Formula, Space group, Method, Remark, Result, expt.
Br2LaS2Sb, P21/c, PBE, -, cell parameter a 8.768 Å; lattice parameter b 9.382 Å; lattice parameter c 18.554 Å; β angle 103.31 °, -
BaHo2CuO5, Pnma, revPBE, 4f moments left out, site-resolved spin magnetic moment of Cu 0.54 Bohr magnetons, -
LiNiPO4, Pnma, rev-vdW-DF2, -, theoretical VBM–CBM gap 1.3 eV, "optical gap 5.1 eV (powder, main absorption edge in diffuse reflectance)"
YNi2B2C, I4/mmm, revPBE, -, cell parameter a 3.559 Å; lattice parameter c 10.493 Å, a = 3.526 Å (diffraction)
β-MnS, -, r2SCAN0, -, cell parameter a 5.626 Å, "a = 5.6 Å (β, cF8)"
spinel CoCr2O4, Fd-3m, PBE, -, cell parameter a 8.346 Å, "a = 8.335 Å (cubic spinel, ceramic, powder diffraction)"
rock-salt RbBr, Fm-3m, "r2SCAN+rVV10, Reuss's bound at 300 K", -, incompressibility 14 GPa, bulk modulus 16 GPa (4.2 K)
bcc Fe, -, HSE06+D3, -, cell parameter a 2.879 Å, "a = 2.866 Å (bcc, ferrite phase in carbon steel)"
Ba2BiInSe5, Cmc21, HSE06, -, E_f -1.4 eV per atom, -
zinc-blende ClCu, F-43m, HSEsol, -, zone-centre transverse optical phonon frequency 170 cm⁻¹, zone-centre TO phonon 156 cm⁻¹
Ba5Ta4O15, P-3m1, optB86b-vdW, -, E_f -3.3 eV per atom, -
Br6TeTl2, P4/mnc, MS2, -, E_f -0.6 eV per atom, -
ceria (CeO2), Fm-3m, BLYP, -, stiffness matrix element C33 312 GPa; stiffness matrix element C44 44.0 GPa; stiffness matrix element C66 44.0 GPa, C44 60 GPa (Brillouin scattering)
cubanite (CuFe2S3), -, PBEsol, it relaxed far from the starting structure, orientation-averaged shear modulus G 30.0 GPa; Young's modulus of a randomly oriented polycrystal 78.0 GPa; effective isotropic Poisson ratio 0.300; stiffness matrix element C11 138 GPa; stiffness matrix element C12 25.2 GPa; stiffness matrix element C13 43.6 GPa, -
AsNb2Rb3Se11, Cc, RPBE, -, E_f -0.7 eV per atom, -
YAG (Al5O12Y3), Ia-3d, r2SCAN, -, frequency of the highest optical mode at Γ with LO–TO splitting 867 cm⁻¹, -